When Ag [R-3m] is calculated with r2SCAN, the average volume per atom is 17.3 Å^3/atom. As measured, Ag (Fm-3m) has a volume of 16.87 Å³/atom (diffraction). We ran LDA on VSbO5 [Pm] and found that its average volume per atom is 12.4 Å^3/atom. We ran MACE-MPA-0 (machine-learned potential) on ordered Sn0.5Si0.25Ge0.25O2 [Pmmm] and found that its average volume per atom is 10.8 Å^3/atom. We ran SevenNet-0 (machine-learned potential) on Pd2Au3Ag [C2/m] and found that its average volume per atom is 17.1 Å^3/atom. When ordered Al0.25Ga0.75P [P-43m] is calculated with PBE, the average volume per atom is 20.9 Å^3/atom. We ran PBE on caesium hexafluorogermanate [Fm-3m] and found that its average volume per atom is 21.5 Å^3/atom. As measured, Cs2GeF6 (Fm-3m) has a volume of 20.18 Å³/atom (diffraction). We ran PET-MAD-S 1.6 (machine-learned potential) on nickel disilicide [Fm-3m] and found that its average volume per atom is 12.9 Å^3/atom. Measurements on it find a volume of 13.17 Å³/atom (diffraction). When Cs2PbSnIBr5 [Pmmm] is calculated with PBEsol, the average volume per atom is 40.8 Å^3/atom. We ran PET-OMAD-S (machine-learned potential) on MnP-type platinum monogermanide and found that its average volume per atom is 16.1 Å^3/atom. Experimentally, it has a volume of 16.14 Å³/atom (diffraction). When Be3Zn3S4Se2 [Cm] is calculated with PBE, the average volume per atom is 18.3 Å^3/atom. When WGeSi [I4mm] is calculated with PBEsol, the average volume per atom is 14.2 Å^3/atom. We ran PBEsol on CeTiS2 [R-3m] and found that its average volume per atom is 18.0 Å^3/atom.